crystal, symmetry, case, functional, result, measured
Fe3PtNi2, Pmma, -, HSEsol, net magnetization 1.9 μB/atom, -
Bi5As4Te, Immm, at 3 GPa, PBEsol, density of states N(E) averaged over approximately EF ± 0.2 eV 0.326 states/eV per atom, -
TiNb4, C2/m, -0.8% uniaxial strain along [100], HSE06, density of states N(E) averaged over approximately EF ± 0.2 eV 1.047 states/eV per atom; total energy per atom referenced to zero strain 0.669 meV/atom; longitudinal stress in uniaxial tension (+) or compression (−) -1.259 GPa, -
C10H8Br2Cl2N2Pt, "P-1, No. 2", -, HSE06+D3(BJ), average volume per atom 13 Å3/atom, "volume 13.07 Å³/atom (150 K, diffraction)"
4Ha-TaSe2, -, ε_biax = +3% in the (0001) plane, r²SCAN+D3(BJ), average volume per atom 23 Å3/atom, unstrained TaSe2 (P63/mmc): volume 21.67 Å³/atom (diffraction)
In2Ga2Te3S, "Cmcm, No. 63", -, PBEsol, average volume per atom 27 Å3/atom, -
MgMnRu2, "R-3m, No. 166", ε_biax = -1.5% in the (0001) plane, SevenNet-0 (machine-learned potential), average volume per atom 14 Å3/atom, -
B20 CoGe, P213, "+1.5% biaxial strain in the (111) plane, other dimensions held", PET-OMat-S (machine-learned potential), total energy per atom referenced to zero strain 5.714 meV/atom; direction-averaged in-plane stress σip (positive for tension) 4.708 GPa, -